[RPBE+D3] R8 tin(11-20) slab, 12.7 Å film, hydrogen-capped: conduction band minimum below the vacuum level = 4.0 eV
[GGA-PBEsol] cubic magnesium orthosilicate [Fd-3m, no. 227]: volume per atom = 9 Å³ per atom [lab value: volume 9.36 Å³/atom (diffraction)]
[r²SCAN] Zr2TaC2N [I4/mmm], Ti substituting for Zr, 1 in 10: lattice parameter a = 3.243 Å, c-axis lattice parameter = 13.67 Å, average bond length at the dopant site (6 nearest neighbors) = 2.255 Å, ΔV_atom/V_atom = -1.390 %
[PET-OMat-S (machine-learned potential)] β-tin-type indium(III) antimonide: volume per atom = 28 Å³ per atom [lab value: InSb (F-43m): volume 33.85 Å³/atom (diffraction)]
[r²SCAN] monoclinic ordered NiGe₀.₅Si₀.₅(001) slab [P2₁, no. 4], 9.2 Å film: specific surface energy = 0.7 J/m2
[PBE0] LiNbO3-type magnesium metasilicate: calculated maximum gap around the Fermi energy = 8.276 eV, calculated E_gap (HOMO-LUMO) = 8.276 eV [lab value: MgSiO3 (enstatite, Pbca): band gap 8.8 eV (300 K, normal-incidence specular reflectance)]
[PBE+D3(BJ)] trigonal Ga₄TeSe₂S [P3m1, no. 156], substitutional Hg impurity at the Ga site (site 2 of 4), 1 in 16 (remark: doubtful: the moment doesn't fit the electron count, so bands are partly filled on this k-mesh): total magnetization of the cell = 0.587 μB, largest on-site spin moment = 0.028 μB
[DFT-LDA] CsCl-type RhMg(110) slab, 11.0 Å film (remark: doubtful): mean density of states in a window of roughly ±0.2 eV centred on E_F = 0.828 states/eV per atom
[HSE06@PBE] trigonal lutetium trifluoride(10-10) slab [P-3m1, no. 164], 16.5 Å film: ionization potential (IP) = 11.4 eV
[PBEsol+D3(BJ)] orthorhombic H₃OF [Pnma, no. 62] (remark: doubtful: it includes the strain energy of another functional's geometry): ΔE_f = -1.4 eV per atom
[DFT-LDA] cubic Ti₂CaSrO₆ [Fm-3m, no. 225]: volume per atom = 11 Å³ per atom
[r2SCAN+D4] rhombohedral GaInSSe [R3m, no. 160], nanosheet, 1 layer (remark: doubtful): ionization potential (IP) = 6.1 eV
[r²SCAN] hexagonal Nb₄Zr₃HfN₈ [P-6m2, no. 187]: mean density of states in a window of roughly ±0.4 eV centred on E_F = 0.370 states/eV per atom, energy of mixing ΔE_mix (reference states: HfNbN₂ and ZrNbN₂, both in space group P-6m2) = 0.167 meV atom⁻¹
[GGA-PBE] trigonal ordered Hg₀.₅Zn₀.₅Se(11-20) slab [P3m1, no. 156], 8.3 Å film (remark: doubtful: it includes the strain energy of another functional's geometry): specific surface energy = 0.1 J/m2
[PBE+rVV10L] rhombohedral MoSeTe [R3m, no. 160], nanosheet, 1 layer (remark: doubtful): ionization potential (IP) = 5.5 eV
[optB88-vdW] ZrTe2 [P-3m1], sheet, 1 layer: mean density of states in a window of roughly ±0.2 eV centred on E_F = 0.332 states/eV per atom